Q: What does SevenNet-l3i5 (machine-learned potential) give for IrRu3Rh6Ni2Al12 (Fmm2)?
A: The average volume per atom is 13.3 Å³ per atom.

In experiments on ZrN (Fm-3m), the volume is 11.99 Å³/atom (diffraction).
Q: What does DFT (PBEsol) give for rock-salt zirconium(III) nitride (Fm-3m)?
A: The average volume per atom is 11.8 Å³ per atom.

Task: estimate the PET-MAD-S 1.6 (machine-learned potential) result for Zr3CN2 (I4/mmm).
Answer: average volume per atom 12.5 Å³ per atom

Task: estimate the DFT (PBE) result for Ta3S2O2 (Pm).
Answer: average volume per atom 16.9 Å³ per atom

Q: What does DFT (PBEsol) give for Na3Ba2SrP3 (Amm2)?
A: The average volume per atom is 26.6 Å³ per atom.

In experiments on HfGeO4 (I41/a), the volume is 10.34 Å³/atom (diffraction).
Task: estimate the DFT (PBEsol) result for scheelite hafnium germanate.
Answer: average volume per atom 10.2 Å³ per atom

Q: What does DFT (PBEsol) give for ordered CuGa0.5In0.5O2 (P-3m1)?
A: The average volume per atom is 12.3 Å³ per atom.

Task: estimate the PBE+D3(BJ) result for CdBiO2Br (P21/m).
Answer: average volume per atom 20.2 Å³ per atom

Q: What does MACE-MPA-0 (machine-learned potential) give for Si5C (I-4m2) (remark: doubtful: it relaxed to a cell whose proportions differ from the given one's by over 8%)?
A: The average volume per atom is 16.2 Å³ per atom.

In experiments on TiH2 (I4/mmm), the volume is 7.25 Å³/atom (diffraction).
Task: estimate the PET-OMAD-S (machine-learned potential) result for tetragonal titanium(II) hydride.
Answer: average volume per atom 7.0 Å³ per atom

Task: estimate the PET-OMAD-S (machine-learned potential) result for SnIn (C2/m).
Answer: average volume per atom 26.0 Å³ per atom

Task: estimate the RPBE result for ordered Al0.5In0.5P0.25As0.75 (Pm).
Answer: average volume per atom 26.2 Å³ per atom

Q: What does r2SCAN meta-GGA give for YInScAlO6 (R3)?
A: The average volume per atom is 11.4 Å³ per atom.

Experimentally, InAgTe2 (I-42d) has a volume of 33.02 Å³/atom (diffraction).
Task: estimate the PET-OMat-S (machine-learned potential) result for InAgTe2 (P-421m).
Answer: average volume per atom 29.9 Å³ per atom

Experimentally, LaCuO2 (R-3m) has a volume of 18.10 Å³/atom (diffraction).
Task: estimate the PET-OMat-S (machine-learned potential) result for delafossite LaCuO2 (R-3m).
Answer: average volume per atom 18.3 Å³ per atom

In the lab, HfPdSi (Pnma) shows a volume of 16.05 Å³/atom (diffraction).
Task: estimate the PET-MAD-S 1.6 (machine-learned potential) result for HfPdSi (Pnma).
Answer: average volume per atom 16.0 Å³ per atom